ZnAl2O4 (space group Cmcm) | PBEsol | mean electron mass: 0.33 electron masses
Al4CO4 (space group I-4) | LDA | energy of formation: -2.5 eV per atom [lab value: Al4CO4 (Cmc21): formation enthalpy -2303 kJ/mol (powder, 298.15 K, vapour pressure measurements)]
CuNiP (space group F-43m) | PBEsol | elastic constant C44: 67.88 GPa | Poisson's ratio (Hill average): 0.345 | longitudinal speed of sound in a polycrystal: 6.073 km/s | transverse speed of sound in a polycrystal: 2.957 km/s | elastic Debye temperature: 428.2 K
Ca2Cd3Se4Te (space group Cm), +2.25% uniaxial strain along [100], other dimensions held | CAM-B3LYP | calculated band gap: 3.7 eV
Al3GaP2Bi2 (space group C2) | HSE06 | energy of mixing from Al2PBi and Ga2PBi in the I-42d structure: 2.071 meV/atom
Zn2GeSiN4 (space group I-42m) | GW (G0W0@r2SCAN) | calculated band gap: 3.3 eV
HgGa2S2Se2 (space group C2) | r2SCAN | lowest optical phonon at the zone centre (negative if imaginary): 47.23 cm⁻¹ | mean electronic relative permittivity: 6.781 | long-wavelength refractive index (mean over directions): 2.604
MgSr2Zn (space group Fm-3m) | HISS | calculated band gap: 0.0 eV